Simulation summary

1. BiMg2VO6 (space group Pnma, orthorhombic): HSE06, corrected for spin-orbit coupling calculated bandgap 4.37 eV
2. cubic RbBH4 (space group F-43m, cubic): PBE+D3 volume per atom 13.6 Å3/atom
3. MnP-type RhGe: vdW-DF3-opt2 cell parameter a 5.683 Å, cell length b 3.317 Å, c lattice constant 6.438 Å; vs experiment: a = 5.704, b = 3.215, c = 6.504 Å (orthorhombic MnP-type, Pnma setting, single crystal X-ray diffraction, on the paper's own axes)
4. Lu (space group P63/mmc): DFT (LDA) volume per atom 26.0 Å3/atom; vs experiment: volume 29.50 Å³/atom (diffraction)
5. Cu2MgSiS4 (space group Pmn21, orthorhombic): BEEF-vdW E_form -0.73 eV/atom
6. CrB (space group Cmcm): PBE0 cell parameter a 2.896 Å, cell length b 7.855 Å, c lattice constant 2.932 Å; vs experiment: a = 2.978, b = 7.87, c = 2.935 Å (on the paper's own axes)
7. rutile SnO2 (space group P42/mnm): revPBE (remark: the highest polar mode's) Γ-point TO mode frequency 533 cm-1
8. Mg2Si (space group Fm-3m, cubic): DFT-PBEsol elastic modulus C33 119 GPa, elastic modulus C44 46.5 GPa, elastic modulus C66 46.5 GPa; vs experiment: C44 46.4 GPa
9. Ba3Bi2TeO9 (space group P-3c1, trigonal): PBE0 E_form -1.94 eV/atom
10. rock-salt LiBr (space group Fm-3m, cubic): PBE0 (remark: without LO-TO splitting) ω_max(Γ) 146 cm-1; vs experiment: LiBr (Fm-3m): highest zone-centre phonon 171 cm⁻¹ (film, 295 K, far-infrared transmission minimum)
11. Rh2FeSn (space group I4/mmm): rVV10 volume per atom 15.6 Å3/atom
12. scacchite (MnCl2) (space group R-3m, rhombohedral): r2SCAN0 calculated bandgap 6.09 eV
13. zircon-type YbVO4: optB88-vdW spin moment per Yb atom 0.83 μB
14. Nd2Zr2O7 (space group Fd-3m, cubic): B3LYP volume per atom 14.2 Å3/atom; vs experiment: volume 13.86 Å³/atom (diffraction)
15. Ti2InC (space group P63/mmc): r2SCAN0 shear modulus of a randomly oriented polycrystal 117 GPa, aggregate Young's modulus 280 GPa, Poisson's ratio (polycrystalline average) 0.193, elastic modulus C11 335 GPa, elastic modulus C12 83.8 GPa, elastic modulus C13 59.4 GPa
16. Ba2Cu3O4Cl2 (space group I4/mmm, tetragonal): DFT-HSE06 magnetization M 0.09 Bohr magnetons per atom
17. Ru2MnGe (space group Fm-3m): rev-vdW-DF2 E_form -0.23 eV/atom
18. Au2HfAl (space group Fm-3m, cubic): r2SCAN+rVV10 binding energy per atom relative to free atoms 5.04 eV/atom
19. Ni2TaAl (space group Fm-3m, cubic): r2SCAN+rVV10 E_form -0.47 eV/atom
20. orthorhombic ZnSiN2: RPBE E_form -0.60 eV/atom
21. half-Heusler LuPtBi: PBE0 volume per atom 24.2 Å3/atom
22. KGaSnSe4 (space group I222, orthorhombic): DFT-HSE06 calculated direct gap Eg^dir 2.84 eV; vs experiment: KGaSnSe4 (γ, cubic, Pa-3): band gap 2.1 eV
23. rutile TiO2 (space group P42/mnm): PBE0 high-frequency dielectric constant 5.96; vs experiment: electronic permittivity 7.33 (rutile, low temperature)
24. BeAl2O4 (space group Pnma): BLYP bulk elastic modulus 206 GPa; vs experiment: bulk modulus 242 GPa (chrysoberyl, single crystal, isothermal, pressure derivative assumed 4, static compression)
25. body-centered cubic Ta: OFR2 magnetization M 0.00 Bohr magnetons per atom
26. hauerite (MnS2) (space group Pa-3): r2SCAN+D4 volume per atom 18.2 Å3/atom; vs experiment: volume 18.76 Å³/atom (diffraction)
27. EuF3 (space group Pnma): HSEsol cell parameter a 6.579 Å, cell length b 6.957 Å, c lattice constant 4.334 Å; vs experiment: a = 6.616, b = 7.013, c = 4.392 Å (diffraction, on the paper's own axes)
28. cubic Cs2AgInCl6: HSE06+D3 cell parameter a 10.413 Å; vs experiment: a = 10.47 Å (cubic double perovskite (elpasolite), 300 K, powder XRD)
29. Sn4As3 (space group R-3m, rhombohedral): r2SCANh cell parameter a 4.092 Å, c lattice constant 37.050 Å; vs experiment: a = 4.087, c = 36.045 Å (X-ray diffraction)
30. KF (space group Fm-3m), on the r2SCAN structure: G0W0 from HSE06 calculated bandgap 11.25 eV; vs experiment: band gap 10.8 eV
31. BaCu2GeS4 (space group P3121): LAK calculated direct gap Eg^dir 1.57 eV; vs experiment: band gap 2.49 eV (UV-vis diffuse reflectance)
32. LiIO3 (space group P63): r2SCAN+D4 E_form -1.04 eV/atom; vs experiment: formation enthalpy -120.31 kcal/mol, or -1.0434 eV/atom (298 K)